1. GeSc2Te4 [I-4m2]: r2SCAN theoretical density 5.464 g/cm3, ⟨d_NN⟩ 2.909 Å, unit-cell parameter a 5.909 Å, c lattice constant 11.71 Å, average of the 6 shortest interatomic distances from the Sc site 2.937 Å
2. cubic Sn3As4 [P-43m], at p = 2 GPa: PBEsol (remark: without LO-TO splitting) highest-frequency Γ mode without LO–TO splitting 227 cm^-1
3. Ag2In2STe3 [C2]: MACE-MPA-0 (machine-learned potential) E_f -0.34 eV per atom
4. trigonal In3GaN3As [P3m1]: PET-MAD-S 1.6 (machine-learned potential) incompressibility 109 GPa
5. Ru3Ir4Co [Amm2], -1.5% uniaxial strain along [100]: PBEsol V/N 13.2 Å^3/atom
6. TiCo7 [P-6m2], -0.75% biaxial strain in the (0001) plane: r2SCAN (remark: doubtful) density of states within about 0.2 eV of the Fermi energy 0.911 states/eV per atom, near-E_F spin polarization -70.09 %, max. atomic spin moment m_s 1.850 μB, strain energy E_s 1.770 meV/atom, mean in-plane stress σ_∥ (positive = tensile) -3.150 GPa
7. orthorhombic Cu3NiCo [Fmm2], ordered, space group I4mm: r2SCAN density of states within about 0.4 eV of the Fermi energy 0.608 states/eV per atom, near-E_F spin polarization -51.58 %, max. atomic spin moment m_s 1.962 μB
8. trigonal Ga2NiIr3 [P-3m1]: PET-OMat-S (machine-learned potential) V/N 13.7 Å^3/atom
9. Fe3Pt4Ga [Pmmm]: PET-OMat-S (machine-learned potential) E_f -0.32 eV per atom
10. tetragonal AgNa2TlO2 [I4/mmm]: LDA (remark: without LO-TO splitting) highest-frequency Γ mode without LO–TO splitting 491 cm^-1
11. orthorhombic Ni3Cr [Pmmn]: PBEsol V/N 10.4 Å^3/atom
12. rhombohedral LaAlO3 [R-3c], +3.6% shear strain between [1-100] and [11-20]: r2SCAN0 calculated minimum vertical band gap 6.294 eV [expt.: unstrained LaAlO3 (perovskite, R-3c): band gap 5.6 eV]
13. cubic Au3ZrS4 [P-43m]: PET-OMat-S (machine-learned potential) aggregate compressional wave velocity V_P 2.976 km/s, polycrystalline transverse sound velocity 1.637 km/s, Debye temperature (elastic) 180.8 K
14. GaCl3 [P21/c], at 8 GPa: PET-OMat-S+D3(BJ) (machine-learned potential) V/N 19.6 Å^3/atom [expt.: GaCl3 (C2/m) at ambient pressure: volume 29.31 Å³/atom (diffraction)]
15. cubic NbB12 [Fm-3m]: PET-OMat-S (machine-learned potential) lowest Γ-point phonon frequency excluding acoustic modes (imaginary reported as negative) -111.5 cm^-1
16. MgGeAs2 [I-42d], +1.2% biaxial strain in the (100) plane: PBEsol electron band mass 0.06 m₀